Calculated properties

Q: What does r2SCAN give for Ga8CoLu2 in P4/mmm?
A: The compression modulus is 90 GPa.

Q: What does r2SCAN+rVV10 give for Zn3Se2S(13-3) surface in Cc?
A: The γ_surf is 0.60 J m-2.

Task: estimate the r2SCAN+rVV10 result for AlCa3Sb3 in Pnma.
Answer: compression modulus 43 GPa
In the lab, AlCa3Sb3 (Pnma) shows a bulk modulus of 39.1 GPa (polycrystal, 300 K, ultrasonic sound velocities).

Q: What does HSE06 give for ZnCN2 in I-42d?
A: The formation energy per atom is -0.09 eV/atom.

Q: What does Meep, on r2SCAN+rVV10 give for BiGa2As in I-42d (gap: HSE06)?
A: The mask ΔBF between two pitches is 13.7 nm and the dense L/S contrast of the mask is 92.2 %.

Task: estimate the r2SCAN+rVV10, Reuss's bound at 300 K result for alpha-GeTe.
Answer: K_R (300 K, r2SCAN+rVV10) 31.0 GPa
When it is measured, the bulk modulus is 49.9 GPa.

Task: estimate the r2SCAN result for BiPd in P2_1/c (remark: with spin-orbit coupling).
Answer: E_hull (compound itself excluded from the hull) 48 meV/atom

Task: estimate the PBEsol result for Ru2Bi2O7 in Fd-3m.
Answer: shear modulus 99 GPa and E 255 GPa

Q: What does QSGW with the vertex give for orthorhombic YF3?
A: The E_g (QSGW with vertex corrections) is 13.70 eV and the smallest direct gap in vertex-corrected quasiparticle self-consistent GW is 13.70 eV.

Q: What does r2SCAN give for Bi2RuZr6 in P-62m?
A: The compression modulus is 113 GPa.

Q: What does Boltzmann equation in r2SCAN give for CoSrBaN2 in C2/m?
A: The r2SCAN coherence fraction κ_C/(κ_P + κ_C) at room temperature is 4.71 % and the average frequency-normalised phonon broadening at room temperature at the r2SCAN level is 2.8 %.

Task: estimate the Boltzmann equation in r2SCAN+rVV10 result for Y2TeS2 in Immm.
Answer: wave-like tunneling fraction of the lattice thermal conductivity at room temperature from the Boltzmann transport equation with r2SCAN 2.45 %, ratio of largest to smallest principal lattice thermal conductivity at room temperature from the phonon Boltzmann equation at the r²SCAN level 1.65, smallest principal value of the lattice thermal conductivity tensor at room temperature from the Boltzmann transport equation with r²SCAN 3.31 W/(m·K), r2SCAN BTE mode-averaged phonon linewidth normalized by frequency at room temperature 5.67 % and average lattice thermal conductivity at room temperature from the Boltzmann transport equation with r2SCAN 4.67 W/(m·K)

Q: What does derived from AMSET without the carriers' screening of phonons (r2SCAN's bands fitted to HSE06's, with spin-orbit coupling), and from the phonons' Boltzmann equation (r2SCAN) give for Ga2GeTe in I-42d?
A: The peak dimensionless figure of merit for electron carriers at room temperature with the calculated phonon thermal conductivity κ_ph is 0.0267.

Q: What does r2SCAN+rVV10 with independent particles and HSE06's gap give for orthorhombic LaInO3 in Pnma?
A: The Abbe no. is 35.4, the variation of the optical absorption onset with polarisation is 0.13 eV, the ε_∞ (IPA) is 4.19, the theoretical maximum solar cell efficiency for a film 500 nm thick is 0.0 % and the α(589 nm) is 0.00 per μm.

Task: estimate the r2SCAN, intrinsic part, bands filled at 300 K result for Y4GeTe3 in Cmmm.
Answer: collinear spin Hall conductivity from r2SCAN with spins parallel to the spin current 19 ħ/e S/cm and spin Hall conductivity σ_SH from the r2SCAN meta-GGA -30 ħ/e S/cm

Task: estimate the r2SCAN result for Ni4LiO5 in I4/m.
Answer: net spin moment 0.00 μB per atom

Q: What does HSE06 give for In2PbS4 in Pnma?
A: The calculated bandgap is 2.16 eV.

Task: estimate the r2SCAN result for LaCa3Si8 in P-4m2.
Answer: shear modulus 45 GPa and E 111 GPa

Q: What does r2SCAN give for VZrP in Pnma?
A: The phonon-limited resistivity at room temperature along the most conductive direction (r2SCAN, with any spin-orbit correction) is 39.94 μΩ-cm.

Q: What does r2SCAN give for weberite-type TaY3O7 in C222_1?
A: The maximum directional lattice thermal conductivity at room temperature from the Boltzmann transport equation with r2SCAN is 3.16 W/(m·K).

Q: What does r2SCAN with independent particles and HSE06's gap give for InHgCuTe3 in Cc?
A: The variation of the optical absorption onset with polarisation is 0.10 eV, the ε_∞ (IPA) is 10.76, the theoretical maximum solar cell efficiency for a film 500 nm thick is 22.8 % and the α(589 nm) is 16.80 per μm.

Task: estimate the HSE06+D3 result for InTe in I4/mcm.
Answer: calculated bandgap 0.00 eV
In the lab, InTe (I4/mcm) shows a band gap of 0.22 eV (polycrystal, optical absorption).

Q: What does PBEsol give for NbSrBaSiO6 in F-43m?
A: The compression modulus is 196 GPa.

Q: What does a calculation of effective masses (r2SCAN on HSE06's structure, without spin-orbit coupling) give for Sr3P2O2S6 in P-3m1?
A: The conduction-band density of states effective mass is 0.59 m₀, the density of states effective mass of holes m_dh is 1.28 m₀, the mean hole effective mass m_h* is 0.81 m₀, the minimum CB to CB+1 separation ΔE_min around the CBM is 1.00 eV, the lightest principal electron mass is 0.43 m₀ and the effective electron mass m_n* in the direction of largest mass is 1.18 m₀.